According to DFT (PBEsol), CuNiS₂ [P3m1] has a volume of 15.2 Å³/atom. At the r2SCAN meta-GGA level, AlBN₂ [Pmc2₁] shows a calculated smallest direct gap of 5.226 eV. At the PET-OMat-S (machine-learned potential) level, the (001) surface plane of stishovite (silicon(IV) oxide) (16.2 Å thick film) shows a surface energy of 2.53 J/m2. When SiO2 (amorphous, fused silica) is measured, the mean surface energy is 0.3 J/m² (approximate, solid-vapour). At the PBE0@PBE level, MgO₂Zn [Cm] shows a calculated widest gap near the Fermi level of 4.596 eV and a calculated gap between filled and empty levels of 4.596 eV. Experimentally, MgO2Zn (alloy, P63mc) has a band gap of 4.5 eV (film). According to PBE+D3(BJ), the Cd_Ga defect (next to 1 In and 3 Se) in Ga₂In₂Se₃Te [P3m1] (1 out of 8) has a lattice constant a of 4.016 Å, a lattice constant c of 16.13 Å, a mean distance from the doped site to its 4 nearest neighbours of 2.677 Å and a change in volume per atom of -0.059 %. At the DFT (PBE) level, the (111) surface of Ag3Pt [Pm-3m] (6.9 Å film) shows a calculated band gap of 0.00 eV. At the GLLB-SC level, the (112̄0) surface plane of GeSi₃ [R3m] (7.8 Å layer with hydrogen surface passivation) shows a calculated smallest direct gap of 1.891 eV. At the RPBE level, Mg4ZnO5 [Immm] shows a calculated band gap of 3.52 eV.